{"formula": "tin(II) chloride fluoride", "sg": "Aem2, orthorhombic", "xc": "HSE", "theoretical direct band gap [eV]": 4.55}
{"formula": "CsSbSe2", "sg": "R-3m, rhombohedral", "experimental value": "CsSbSe2 (P21/c): volume 35.65 Å³/atom (diffraction)", "xc": "r2SCAN+rVV10", "mean atomic volume [A^3/atom]": 32.2}
{"formula": "2H-CuInO2", "sg": "P63/mmc", "xc": "r²SCAN", "magnetization M [μ_B/atom]": 0.00}
{"formula": "Ho2ZnTiO6", "sg": "P21/m, monoclinic", "xc": "GGA-PBEsol", "mean atomic volume [A^3/atom]": 11.1}
{"formula": "cesium metaarsenite", "sg": "Pbcm, orthorhombic", "xc": "r2SCAN+rVV10", "mean atomic volume [A^3/atom]": 21.4}
{"formula": "La2SnS5", "sg": "Pbam", "xc": "r2SCAN+rVV10", "formation energy from the elements [eV/atom]": -1.82}
{"formula": "HfCrB4", "sg": "Cmmm", "xc": "GGA-PBE", "magnetization M [μ_B/atom]": 0.00}
{"formula": "Sc4Se4S", "sg": "I4/m", "xc": "GGA-PBEsol", "magnetization M [μ_B/atom]": 0.00}
{"formula": "AgCuThTe3", "sg": "Cmcm, orthorhombic", "xc": "r2SCAN+rVV10", "magnetization M [μ_B/atom]": 0.00}
{"formula": "BiBr2Cl", "sg": "C2/m, monoclinic", "xc": "the Bethe-Salpeter equation (on r2SCAN's bands)", "E_b^BSE (lowest singlet exciton) [eV]": 0.818, "energy separation from S_1 to the first bright excitonic state [meV]": 326, "total oscillator strength of the lowest bright exciton [per nm³]": 0.16, "oscillator strength of the first bright exciton along its strongest polarization direction [per nm³]": 0.5, "E(S_1) − E(T_1) [meV]": 193.9}
{"formula": "Cu2Al2Si3P7", "sg": "C2, monoclinic", "xc": "r²SCAN", "mean atomic volume [A^3/atom]": 18.5}
{"formula": "NaBeN", "sg": "P4/nmm, tetragonal", "case": "carriers: electrons", "xc": "a thermal average over PBEsol's bands (fitted to HSE06's)", "electron conductivity effective mass (HSE06) [mₑ]": 0.582}
{"formula": "K2SrZrF8", "sg": "I4/mmm, tetragonal", "xc": "r²SCAN", "mean atomic volume [A^3/atom]": 15.5}
{"formula": "ZrNi2Zn", "sg": "Fm-3m", "xc": "r²SCAN", "theoretical E_g [eV]": 0.00}
{"formula": "InGaS3", "sg": "Ama2, orthorhombic", "xc": "r2SCAN+rVV10", "formation energy from the elements [eV/atom]": -0.79}
{"formula": "hafnium carbodiimide", "sg": "Pnnm, orthorhombic", "xc": "r2SCAN+rVV10", "static dielectric constant": 14.9}